First-principles data

crystal & symmetry & system & method & result & experiment \\
\hline
F$_{4}$MnSn & C2, No. 5 & 119Sn nuclear gamma resonance (NGR) spectrum & r2SCAN+rVV10 & isomer shift against CaSnO3 or SnO2 (Sn) 3.62 mm/s; quadrupole splitting (Sn) 1.72 mm/s; field gradient Vzz (Sn) -20.2 ×10²¹ V/m²; field gradient's asymmetry (Sn) 0.43 & - \\
CaMn$_{3}$O$_{5}$ & P2$_{1}$/m, No. 11 & - & r2SCAN+U & gap slope with pressure -7.7 meV/GPa; calculated gap slope with log volume 1.02 eV; calculated least direct gap slope with log volume 0.13 eV; log moment slope with log volume 0.15; hydrostatic bulk modulus 132 GPa & - \\
In$_{4}$S$_{4}$Si & Cc, No. 9 & - & r2SCAN+rVV10 shifted to the HSE06 gap & calculated onset above band gap 0.10 eV; onset of direct absorption at 10 per μm 1.43 eV; direct absorption at 589 nm 25 per μm; efficiency of an ideal solar cell 0.5 μm thick by direct absorption 29.8 % & - \\
GdP$_{2}$Ru$_{2}$ & I4/mmm, No. 139 & - & r2SCAN & states at the Fermi level 0.30 per eV per atom & - \\
CuTiZr$_{4}$ & P4/mmm, No. 123 & - & r2SCAN & plasma frequency 2.95 eV; rms Fermi velocity 2.68 ×10⁵ m/s; resistivity times mean free path 16.6 ×10⁻¹⁶ Ω m²; lowest plasma frequency 2.87 eV; highest plasma frequency 3.09 eV; resistivity times mean free path along best axis 16.2 ×10⁻¹⁶ Ω m² & - \\
Cu$_{3}$FeS$_{4}$ & I$\bar{4}$2m, No. 121 & - & HSE06 & calculated gap of one spin 1.72 eV & - \\
AlSiSe3 & P-31m & - & GW (G₀W₀@r2SCAN) & calculated band gap 2.93 eV & - \\
Tl3FeCl5 & I422 & - & HSE06 & sizes of the largest moments within atomic spheres (Fe) 3.48 μB & - \\
Ag$_{2}$Cr$_{2}$PS$_{6}$ & C2/m, No. 12 & - & HSE06 & calculated band gap 1.01 eV & - \\
Pd$_{3}$S$_{8}$V$_{2}$ & P$\bar{3}$m1, No. 164 & - & HSE06 & calculated band gap 1.72 eV & - \\
braggite (PdPt$_{3}$S$_{4}$) & - & - & r2SCAN & mean Bader basin volume (Pd) 16.1 Å³; mean Bader basin volume (Pt) 18.9 Å³; mean Bader basin volume (S) 16.1 Å³ & - \\
Cl$_{4}$Ge$_{3}$S & Cc, No. 9 & - & HSE06 & calculated least direct gap 3.66 eV; calculated band gap with spin-orbit coupling 3.57 eV & - \\
Gd$_{2}$Mn$_{2}$O$_{5}$S$_{2}$ & I4/mmm, No. 139 & - & HSE06 & calculated least direct gap 0.29 eV & - \\
AlNi$_{4}$Si & Pmc2$_{1}$, No. 26 & - & r2SCAN & plasma frequency 2.83 eV; rms Fermi velocity 3.09 ×10⁵ m/s; resistivity times mean free path 20.6 ×10⁻¹⁶ Ω m²; lowest plasma frequency 2.36 eV; highest plasma frequency 3.54 eV; resistivity times mean free path along best axis 13.4 ×10⁻¹⁶ Ω m² & - \\
CsLuS2 & R-3m & - & r2SCAN+rVV10 & electron density of states mass 1.1 m_e; effective density of conduction states at 300 K 2.9e+19 per cm³; distance to the next conduction band 1.97 eV; hole mass 0.86 m_e; hole density of states mass 1.8 m_e; effective density of valence states at 300 K 6e+19 per cm³ & - \\
AsBrGeHg & P3m1, No. 156 & - & r2SCAN+rVV10 shifted to the HSE06 gap & calculated onset above band gap 0.29 eV; onset of direct absorption at 10 per μm 2.39 eV; direct absorption at 589 nm 1.2 per μm; efficiency of an ideal solar cell 0.5 μm thick by direct absorption 16.9 % & - \\
MnPtZn$_{4}$ & P2$_{1}$/m, No. 11 & - & r2SCAN & net magnetic moment 0.00 μB/atom & - \\
La$_{2}$NiPdZn$_{4}$ & Amm2, No. 38 & - & r2SCAN & bulk modulus 76 GPa & - \\
Na4CeHo3S8 & R-3m & - & r2SCAN & electron density of states mass 0.79 m_e; effective density of conduction states at 300 K 1.8e+19 per cm³; distance to the next conduction band of its spin 0.00 eV; distance to the conduction bottom of the other spin 0.05 eV; hole density of states mass 19 m_e; effective density of valence states at 300 K 2e+21 per cm³ & - \\
Br$_{6}$CsIrRb$_{2}$ & Pmmn, No. 59 & - & r2SCAN+rVV10 & mean Bader charge (Cs) 0.85 e; mean Bader charge (Rb) 0.86 e; mean Bader charge (Ir) 0.72 e; mean Bader charge (Br) -0.55 e & - \\
Ti3MoGa4 & Pmn21 & - & r2SCAN & nearest neighbours (Ga–Ga) 2.64 Å; nearest neighbours (Ti–Ga) 2.66 Å; nearest neighbours (Mo–Ga) 2.68 Å & - \\
Kurrol's salt potassium metaphosphate & - & - & r2SCAN & volume 16.2 Å³/atom & KPO3 (Pnma): volume 17.11 Å³/atom (diffraction) \\
Cl$_{6}$HfNaRb & P$\bar{3}$1c, No. 163 & - & r2SCAN+SOC & valence spin splitting 0.00 meV; valence spin splitting coefficient α 0.00 eV Å; conduction spin splitting 0.00 meV; conduction spin splitting coefficient α 0.00 eV Å & - \\
AgBa$_{4}$O$_{12}$Ta$_{3}$ & Im$\bar{3}$m, No. 229 & - & r2SCAN & field gradient's asymmetry (Ta) 0.00; quadrupole coupling size (Ta) 6214 MHz; highest NQR line (Ta) 1332 MHz & - \\
Ge$_{2}$Ru$_{3}$SiY$_{3}$ & P$\bar{6}$2m, No. 189 & - & r2SCAN & wavelength (dip in reflectance) 420 nm; reflectance (dip in reflectance) 40 % & - \\
Y2CrAgC & P4/mmm & - & r2SCAN & resistivity times mean free path along worst axis 28.3 ×10⁻¹⁶ Ω m²; spin polarisation of current 14 % & - \\
CdMgTlZr & Pmmm, No. 47 & - & r2SCAN & plasma frequency 4.13 eV; rms Fermi velocity 6.07 ×10⁵ m/s; resistivity times mean free path 19.1 ×10⁻¹⁶ Ω m²; lowest plasma frequency 4.09 eV; highest plasma frequency 4.16 eV; resistivity times mean free path along best axis 17.8 ×10⁻¹⁶ Ω m² & - \\
Ag$_{3}$In$_{2}$MgY$_{3}$ & Amm2, No. 38 & - & r2SCAN & volume 23.3 Å³/atom & - \\
MgAg2Zn10 & Fmmm & - & r2SCAN & permittivity at 633 nm (ε1) -27; permittivity at 633 nm (ε2) 24 & - \\
Br$_{2}$Cs & I4/mmm, No. 139 & - & r2SCAN+rVV10 & distance to the next valence band 0.14 eV & - \\
Tl5Hg2I4Br5 & I4/mcm & - & r2SCAN+rVV10 shifted to the HSE06 gap & refractive index at 589 nm (across c) 2.51; refractive index at 589 nm (along c) 2.55 & - \\
Ba$_{2}$Ga$_{3}$Ge$_{4}$Mg & P$\bar{4}$m2, No. 115 & - & r2SCAN & states at the Fermi level 0.26 per eV per atom & - \\